Computed values

ordered W0.5Mo0.5N (P3m1), neutral v(W), 36-atom cell | DFT-PBE | electronic DOS in a window of about ±0.4 eV centered on the Fermi energy: 0.606 states/eV per atom
Na2O (Fm-3m), (111) surface, 16.0 Å film | HSE06@PBE | theoretical direct band gap: 3.052 eV
trigonal tellurium (P3221), under +1.6% of biaxial strain in the (0001) plane | rev-vdW-DF2 | length of lattice vector a: 4.464 Å | length of lattice vector c: 5.935 Å; vs measured: unstrained Te (α, P3121): a = 4.45, c = 5.93 Å
Ta3Nb2C5 (C2/m), neutral Nb vacancy, 30-atom cell, from the pure elements | DFT-PBEsol | formation enthalpy: 4.37 eV
hafnium silicate (HfSiO4) (P21/c), (001) face, 10.0 Å film | DFT-PBEsol | ionization potential (IP): 5.88 eV
FeB-type titanium monosilicide (Pnma) | DFT-r2SCAN | electronic DOS in a window of about ±0.2 eV centered on the Fermi energy: 0.265 states/eV per atom
Ge1 Ni1 Pt1 Si1 (P21), (100) face, 14.6 Å film | DFT-r2SCAN | vacuum work function: 4.78 eV
L10 FeNi, (110) face, 3.5 Å film | DFT-r2SCAN | vacuum work function: 4.60 eV
Al2 Co1 Ni1 (P21) | DFT-PBE | ΔEf: -0.51 eV atom⁻¹
Ga5SbP3As (P1) | DFT-PBE | ΔEf: -0.33 eV atom⁻¹
chalcopyrite-type zinc tin phosphide | rev-vdW-DF2 | cell volume per atom: 23.4 Å^3/atom
hexagonal cadmium telluride, neutral O(i), 36-atom cell | HSE03 | theoretical largest gap near EF: 1.369 eV | theoretical energy separation between the highest filled and lowest empty states: 1.369 eV; vs measured: CdTe (P63mc): band gap = 1.47 eV (film, UV-Vis absorption)